Computed values

When Ta2C (P-3m1) at ambient pressure is measured, the volume is 13.77 Å³/atom (293 K, diffraction). At the DFT-PBE level, α-Ta2C in P-3m1 (at 15 GPa) shows an average volume per atom of 13.3 Å³/atom.

At the DFT-PBE level, In2AlAs3 in I-4m2 shows an average volume per atom of 27.4 Å³/atom.

At the DFT (LDA) level, K2SnF6 in Fm-3m shows an average volume per atom of 14.9 Å³/atom.

According to PBEsol+D3(BJ), Ga2AlAs2Sb in I-4m2 (+1% biaxial strain parallel to (001)) has an average volume per atom of 24.7 Å³/atom.

According to MACE-MPA-0 (machine-learned potential), CdSiN2 in Cm has an average volume per atom of 12.6 Å³/atom.

When V2O5 (Pmmn) at ambient pressure is measured, the volume is 12.91 Å³/atom (diffraction). According to SevenNet-0 (machine-learned potential), V2O5 in I4/mmm (at 12 GPa) has an average volume per atom of 14.5 Å³/atom.

According to DFT-PBE, WMoO6 in Pmm2 has an average volume per atom of 14.4 Å³/atom.

At the DFT (r2SCAN) level, Sb2S2Te in I4/mmm (pressure: 4.5 GPa) shows an average volume per atom of 23.8 Å³/atom.

At the SevenNet-l3i5 (machine-learned potential) level, CoPtPdZn in Pmm2 (+2% biaxial strain in the (100) plane) shows an average volume per atom of 14.6 Å³/atom.

At the PET-OMat-S (machine-learned potential) level, AlMoNi6 in P-6m2 (pressure: 2.5 GPa) shows an average volume per atom of 11.4 Å³/atom.

According to MACE-MPA-0 (machine-learned potential), PtNi3Al4 in Cmmm has an average volume per atom of 12.7 Å³/atom.

At the PET-MAD-S 1.6 (machine-learned potential) level, SnGe2N4 in R3m shows an average volume per atom of 11.0 Å³/atom.

In experiments on PbTiO3 (P4mm), the volume is 12.63 Å³/atom (diffraction). According to CHGNet 0.3.0 (machine-learned potential), cubic PbTiO3 has an average volume per atom of 12.6 Å³/atom.

At the PET-MAD-S 1.6 (machine-learned potential) level, Sc2InAl2N5 in Immm shows an average volume per atom of 10.5 Å³/atom.

At the DFT-PBE level, Sc2YAl3O9 in Cmmm (at 2 GPa) shows an average volume per atom of 9.9 Å³/atom.

At the DFT-PBEsol level, MoSiC2 in P3m1 (+4.5% biaxial strain in the (11-20) plane) shows an average volume per atom of 12.1 Å³/atom.

Experimentally, unstrained BiTe (P-3m1) has a volume of 33.89 Å³/atom (diffraction). According to PBE+D3(BJ), BiTe in P-3m1 (-3% biaxial strain in the (0001) plane) has an average volume per atom of 32.6 Å³/atom.

According to DFT (r2SCAN), Pd8Pb3Si in P-6m2 (pressure: 8 GPa) has an average volume per atom of 16.4 Å³/atom.

At the SevenNet-l3i5 (machine-learned potential) level, AlB2-type NbB2 in P6/mmm shows an average volume per atom of 9.4 Å³/atom.

According to RPBE, Sr2TiPbO6 in P4/mmm has an average volume per atom of 14.5 Å³/atom.

At the r2SCAN+rVV10 level, Ga2SeS in P-6m2 (pressure: 3 GPa) shows an average volume per atom of 21.5 Å³/atom.

At the rev-vdW-DF2 level, Pb4SSe2Te in Pm shows an average volume per atom of 30.4 Å³/atom.

At the DFT-PBEsol level, AgCuPdSn in F-43m shows an average volume per atom of 15.9 Å³/atom.

According to DFT-PBEsol, NiRu in Pm-3m (at 1.5 GPa) has an average volume per atom of 11.9 Å³/atom.